With r²SCAN+rVV10, we obtain for the (001) surface of C14H16Ag2F6N6O8S2 (C2/m) (ending in O over 2 H, from the bulk band edges) an EA of 4.1 eV.
With r²SCAN with HSE06 band edges, we obtain for beryllium-site copper in wurtzite BeTe (in the growth that favours it most) (remark: further charges may be stable) a formation energy ΔE_f with the Fermi level at the center of the bandgap of -0.37 eV.
Calculations on As6Ir7Mg4 (Im-3m) with r²SCAN yield an average volume per atom of 16 A^3/atom. In the lab, it shows a volume of 15.53 Å³/atom (diffraction).
With HSE06, we obtain for the lanthanum-sulfur pair (La_{Hf}–S_{O}) in m-HfO2 (remark: the host may rearrange around La_Hf–S_O(+3); a level of La_Hf–S_O may be missing) an association energy ((La_{Hf}-S_{O}) (q = +3) from La_{Hf} (q = -1) + S_{O} (q = +4), positive = bound) of 1.47 eV.
With r²SCAN+rVV10, we obtain for PS4V (P-1) an enthalpy of formation of -0.7 eV per atom.
With r²SCAN, we obtain for delafossite AgNiO2 (R-3m) an enthalpy of formation of -0.8 eV per atom.
With r²SCAN with HSE06 band edges, we obtain for titanium-site gallium in BaF6Ti (R-3m) (remark: further charges may be stable) a number of unpaired electrons (q = 0) of 1 and a number of unpaired electrons (q = -1) of 0.00.
With r²SCAN, we obtain for F2MnSr2Te2(110) surface (P-4m2) (outermost layer MnF2, subsurface Sr2Te2, from the bulk band edges) an ionisation energy of 6.3 eV.